Computed values

RbZnAs (P63/mmc) | LDA | C13 11.86 GPa | C33 52.58 GPa | C44 17.06 GPa | ν (Hill average) 0.226 | longitudinal acoustic velocity (polycrystalline average) 3.966 km/s | polycrystalline shear wave velocity 2.361 km/s
rock-salt CaSe | r²SCAN | ν (Hill average) 0.218 | longitudinal acoustic velocity (polycrystalline average) 5.161 km/s | polycrystalline shear wave velocity 3.097 km/s | Debye temperature from elastic constants 343.3 K
FeB2 (P6/mmm), constrained to the MoB2 lattice | LDA | net magnetic moment μ 0.85 μB per atom
CaNiSiGe2 (I4mm) | r²SCAN | resistivity ρ at 300 K 18.6 μΩ cm
ReIr5 (Cmmm), -1.5% biaxial strain in the (001) plane | r²SCAN | average DOS within approximately ±0.2 eV of the Fermi level 0.724 states/eV per atom | total energy per atom referenced to zero strain 14.52 meV/atom | average in-plane stress (σxx + σyy)/2 (tensile > 0) -11.17 GPa
Pb2CdSn2S5 (R-3m), (0001) biaxial strain, ε = +0.75% | PBEsol | frequency of the lowest Γ-point optical mode (negative values denote imaginary frequencies) 37.27 cm-1
Ru3Al (Fm-3m) | MACE-MPA-0 (machine-learned potential) (remark: without LO-TO splitting) | maximum zone-center phonon frequency (no LO-TO splitting) 251 cm-1
Ba2RuRhGe2 (P-4m2) | PET-OMat-S (machine-learned potential) | cell volume per atom 28.0 Å3/atom
WMoN2 (Amm2) | HSE06 | calculated band gap Eg 0.00 eV
Rb2Na2ZrS3Se (P1) | HSE06 | calculated band gap Eg 3.80 eV
RbKAu2C4 (P-4m2) | r²SCAN | electron effective mass m* 0.31 m0
MgY3C (Pm-3m) | LDA | frequency of the lowest Γ-point optical mode (negative values denote imaginary frequencies) 102.2 cm-1
CdMgZnSSe2 (Cc), +1.5% uniaxial strain along [010] | MACE-MPA-0 (machine-learned potential) | cell volume per atom 25.7 Å3/atom
L1₂-ordered Pd3Ag | LAK | average DOS within approximately ±0.2 eV of the Fermi level 0.969 states/eV per atom
BaSrPtBr (P21/m) | r2SCAN+SOC | average DOS within approximately ±0.2 eV of the Fermi level 0.400 states/eV per atom
Al2BPAs2 (P3m1) | LDA (VWN) | hole eff. mass (directional harmonic avg.) 0.237 m0
Sc4Ru (I4/m) | PET-MAD-S 1.6 (machine-learned potential) | C44 36.33 GPa | ν (Hill average) 0.321 | longitudinal acoustic velocity (polycrystalline average) 4.813 km/s | polycrystalline shear wave velocity 2.474 km/s | Debye temperature from elastic constants 296.0 K
CaAg (Cmcm) | SevenNet-l3i5 (machine-learned potential) | cell volume per atom 27.4 Å3/atom; vs lab value: volume 27.22 Å³/atom (diffraction)
CsIrTe2 (R-3m), +2.25% uniaxial strain along [0001], other dimensions held | r2SCAN+D3(BJ)-ATM | total energy per atom referenced to zero strain 2.929 meV/atom | σ (uniaxial, tension positive) 1.340 GPa
chalcopyrite CdSiAs2, (100) biaxial strain, ε = +1% | PET-MAD-S 1.6 (machine-learned potential) | frequency of the lowest Γ-point optical mode (negative values denote imaginary frequencies) 55.04 cm-1
YZr2Cu (P4mm) | HISS+SOC | calculated band gap Eg 0.00 eV
Zr3NiO (Cmcm), +2% biaxial strain in the (001) plane, other dimensions held | PBEsol+DMFT | largest local d moment surviving at long times in the paramagnet 0.039 Bohr magnetons | largest unscreened (instantaneous) d-shell local moment 1.062 Bohr magnetons | QP mass enhancement 1.062
ScZr2Al6 (P6/mmm), constrained to the ScZr2Ga6 lattice | PBEsol | average DOS within approximately ±0.2 eV of the Fermi level 0.421 states/eV per atom
cubic BAs (F-43m), +2% biaxial strain in the (110) plane | PBEsol | calculated band gap Eg 0.92 eV; vs lab value: unstrained BAs (cubic (zinc blende), F-43m): band gap 1.82 eV (single crystal, 300 K, UV-visible absorption)